Within PBE+U, CoBaNaF6 (Cc) is found to have an E_f of -3.10 eV atom⁻¹.

Within GGA-PBE, BiNaSe2 (R-3m) is found to have an E_f of -0.74 eV atom⁻¹.

SnPbCs4Se6 (Cm) was studied in GGA-PBE, where its E_f equals -0.88 eV atom⁻¹.

BiScO3 (P4mm) was studied in rev-vdW-DF2, where its E_f equals -2.48 eV atom⁻¹.

WHf4Si5 (R-3m) was studied in DFT-LDA (remark: doubtful: it includes the strain energy of another functional's geometry), where its E_f equals -0.39 eV atom⁻¹.

Within GGA-PBEsol, ordered Ta0.5Nb0.5P (Pmm2) is found to have an E_f of -1.05 eV atom⁻¹.

Within PET-MAD-S 1.6 (machine-learned potential), Zr3HfSi2Ge2 (Pm) is found to have an E_f of -0.88 eV atom⁻¹.

Within GGA-PBE, tantalum pentoxide (Cm) is found to have an E_f of -2.80 eV atom⁻¹. Experiment gives Ta2O5 (phase not stated) a formation enthalpy of -2100 kJ/mol (298 K).

ScPbAsBr2 (P-6m2) was studied in WC (remark: doubtful: it includes the strain energy of another functional's geometry), where its E_f equals -0.62 eV atom⁻¹.

Sn2PdIn5 (Pmm2) was studied in GGA-PBE, where its E_f equals -0.03 eV atom⁻¹.

Within r²SCAN, In3Ni2 (P-3m1) (remark: doubtful: it includes the strain energy of another functional's geometry) is found to have an E_f of -0.22 eV atom⁻¹. Experimentally, it has a formation enthalpy of -104 kJ/mol (at 298 K).

Within AM05, VFeBi (F-43m) is found to have an E_f of 0.19 eV atom⁻¹.